Computed values

## PtTe (space group R-3m, No. 166), sheet, 3 monolayers
PBE+D3(BJ) results
work function: 4.51 eV

## Pd2GaSb, (100) film, about 7 Å thick (on the ordered crystal's own axes), with Pb for the outermost Sb
PBEsol results
work function: 4.27 eV

## Ba2N (space group R-3m), (11-20) surface, 9.9 Å film
r2SCAN results
work function: 2.14 eV

## Ni2GaSb (100) (space group Pmn21, No. 31), 5.4 Å thick film
LDA results
work function: 4.82 eV

## Mn3Pt (space group P63/mmc), (0001) surface, 7.9 Å film
LDA results
remark: doubtful
work function: 5.56 eV

## NbRu2Al (110) (space group P4/mmm, No. 123), 4.3 Å thick film
MS2 results
work function: 4.62 eV

## WMo2CrN4 (space group P-3m1), (11-20) surface, 7.0 Å film
LDA results
remark: doubtful
work function: 4.61 eV

## NiAu (001) (space group C2/m, No. 12), 17.1 Å thick film
PBEsol results
work function: 5.29 eV

## Ru4Co3 (11-20) (space group R-3m, No. 166), 3.9 Å thick film
PBEsol results
work function: 4.45 eV

## RuCoNiGe6 (110) (space group Imm2, No. 44), 9.8 Å thick film
r2SCAN+rVV10 results
work function: 4.90 eV

## silver metagermanate (100) (space group Pmmn, No. 59), 4.6 Å thick film
r2SCAN results
remark: doubtful
work function: 5.29 eV

## PtPdSi2 (space group P21/m), (010) surface, 7.2 Å film
PBE results
work function: 4.78 eV

## AuZn (10-10) (space group P63/mmc, No. 194), 6.8 Å thick film
rev-vdW-DF2 results
work function: 4.42 eV

## AgCd (110) (space group Pm-3m, No. 221), 9.4 Å thick film
PW91 results
work function: 4.17 eV

## MoRu (11-20) (space group P-6m2, No. 187), 5.5 Å thick film
PBEsol results
work function: 4.44 eV

## Ti2CoNiSi2 (100) (space group Pmn21, No. 31), 5.5 Å thick film
PW91 results
work function: 4.20 eV

## dititanium oxide, (10-11) film, roughly 11 Å in thickness, outermost Ti sites occupied by Co
r2SCAN results
work function: 4.23 eV

## In (space group Im-3m), (001) surface, 9.5 Å film
PBE results
work function: 3.82 eV
expt.: In (I4/mmm): work function = 4.12 eV

## ordered Hf0.75Ti0.25C (110) (space group P4/mmm, No. 123), 9.1 Å thick film
PBEsol results
work function: 4.12 eV

## TiPdSi2 (010) (space group P21/m, No. 11), 5.3 Å thick film
PBEsol results
work function: 4.54 eV

## ZrWS4, sheet
HSEsol results
remark: doubtful: this k-mesh is coarse for a metal
work function: 5.37 eV

## PbLi2Sn (110) (space group Fm-3m, No. 225), 9.9 Å thick film
PBEsol results
work function: 3.50 eV

## molybdenum digermanide (100) (space group Pnma, No. 62), 12.6 Å thick film
LDA results
work function: 5.02 eV

## Si3C (11-20) (space group R3m, No. 160), 6.6 Å thick film
PBEsol results
work function: 4.81 eV

## Ru2Ni (11-20) (space group P-3m1, No. 164), 5.3 Å thick film
PBEsol results
work function: 4.62 eV

## tin antimonide, (001) film, roughly 9 Å in thickness, outermost Sn sites occupied by Y
PBEsol results
work function: 4.25 eV

## FeB4, (010) film, about 8 Å thick
PBE results
remark: doubtful
work function: 5.76 eV

## copper diselenide (010) (space group Pnnm, No. 58), 9.3 Å thick film
PBE results
work function: 5.13 eV

## tantalum monocarbide (11-20) (space group P63/mmc, No. 194), 3.7 Å thick film
PBEsol results
work function: 3.94 eV
expt.: TaC (Fm-3m): work function = 3.7 eV (approximate, in vacuum)

## HfO2, (100) film, about 7 Å thick, with Se for the outermost O
PBEsol results
work function: 3.98 eV

## ordered W0.4Mo0.6 (010) (space group Fmmm, No. 69), 4.4 Å thick film
PBEsol results
work function: 4.59 eV

## L11 NiCu (space group R-3m), (10-10) surface, 4.3 Å film
PBEsol results
work function: 4.88 eV